Simulation summary

Q: What does RPBE give for anti-CdI2-type Ti2O?
A: The V/N is 12.6 Å3/atom.

As measured, Pt (Fm-3m) has a volume of 15.09 Å³/atom (diffraction).
Q: What does WC give for face-centered cubic Pt?
A: The V/N is 15.1 Å3/atom.

Task: estimate the DFT (PBE) result for CsCl-type MgPd [Pm-3m] (remark: doubtful).
Answer: mean carrier speed at the Fermi energy 6.214 10⁵ m/s

Task: estimate the PET-OMAD-S (machine-learned potential) result for tetragonal ordered AlP0.5As0.5 [P-4m2, #115] (at the lattice parameters of Ga2PAs).
Answer: minimum optical phonon frequency ω_min at the Γ point (imaginary modes negative) 77.90 cm-1

Q: What does DFT (PBEsol) give for monoclinic ordered WTiSi1.5Ge0.5 [Pm, #6]?
A: The a is 5.105 angstrom, the unit-cell edge length b is 2.951 angstrom, the cell length c is 7.878 angstrom, the ρ_calc is 8.679 g/cm3, the mean nearest-neighbour distance is 2.574 angstrom and the ∠(a, c) of the conventional cell is 90.01 °.

Task: estimate the DFT-LDA result for fluorite-type PtGa2 [Fm-3m, #225] (+1.6% equibiaxial strain in (001), other strain components zero).
Answer: near-Fermi-level density of states (DOS, window half-width ≈ 0.2 eV) 0.406 states/eV per atom, mean carrier speed at the Fermi energy 10.04 10⁵ m/s, E_strained − E_unstrained 7.357 meV/atom and average in-plane normal stress (+ tensile, − compressive) 4.454 GPa

Task: estimate the PBE+D3(BJ) result for hexagonal SbVS4 [P-6m2, #187].
Answer: near-Fermi-level density of states (DOS, window half-width ≈ 0.2 eV) 0.537 states/eV per atom, DOS spin polarization near E_F -28.63 % and largest on-site spin moment 0.743 μB

Task: estimate the DFT (PBEsol) result for Ba2ZrTiO6 [Pmm2] (at 6 GPa).
Answer: V/N 13.3 Å3/atom

Q: What does rev-vdW-DF2 give for Ni11Ge2Se4 [P4mm] (-2.4% biaxial strain in the (001) plane)?
A: The V/N is 13.5 Å3/atom.

Measurements on TaPbSe2 (P-6m2) find a volume of 23.96 Å³/atom (diffraction).
Q: What does DFT (PBEsol) give for hexagonal TaPbSe2 [P-6m2, #187]?
A: The V/N is 23.7 Å3/atom.

Q: What does DFT (PBEsol) give for orthorhombic Fe2PtNi [Pmmm, #47]?
A: The V/N is 12.1 Å3/atom.

Q: What does mBJ give for B-Ta2O5 [C2/c]?
A: The effective mass of electrons is 2.41 m0.